compound; symmetry; case; functional; remark; result; lab value
hexagonal ordered MoSe1.5Te0.5; P-6m2; -; HSE06+D3(BJ); -; calculated E_g^dir 1.154 eV; MoSe1.5Te0.5 (alloy, P63/mmc): optical gap 1.42 eV (1 layer, photoluminescence peak)
Pb6GeSi5; P3m1; -; PET-MAD-S 1.6 (machine-learned potential); -; lowest optical phonon frequency at Γ (imaginary shown as negative) 16.76 cm^-1; -
monoclinic Sn2WS4Se2; C2/m; -; rev-vdW-DF2; -; E_f -0.4 eV atom⁻¹; -
tetragonal CuRbSi2; P42/mmc; -; r2SCAN; doubtful; m_h* (harmonic average over directions) 0.466 mₑ; -
orthorhombic In5Ag8Ni; Amm2; at p = 5 GPa; LDA; -; DOS near E_F (about ±0.4 eV) 0.329 states/eV per atom; -
rhombohedral GaNiRu2Sc4; R-3m; -; vdW-DF3-opt2; -; DOS near E_F (about ±0.2 eV) 0.529 states/eV per atom; -
GeBiSbS4; -; nanosheet; optB88-vdW; -; m_h* (harmonic average over directions) 0.916 mₑ; -
orthorhombic BiLa2Te; Cmme; -; LDA; -; atomic volume 33 Å³ per atom; -
trigonal Co6N; P-31m; non-spin-polarized; vdW-DF-C09; -; DOS near E_F (about ±0.2 eV) 2.439 states/eV per atom; -
Ce2GaAl4Si; Amm2; -; HSE06; -; calculated band gap E_g 0.0 eV; -
monoclinic C34H16; P21/c; (001) biaxial strain, ε = -1.5%; SCAN+rVV10; -; calculated E_g^dir 1.635 eV; -
orthorhombic Zn2CdSTe2; C222; (001) biaxial strain, ε = +2%; r2SCAN; -; atomic volume 25 Å³ per atom; -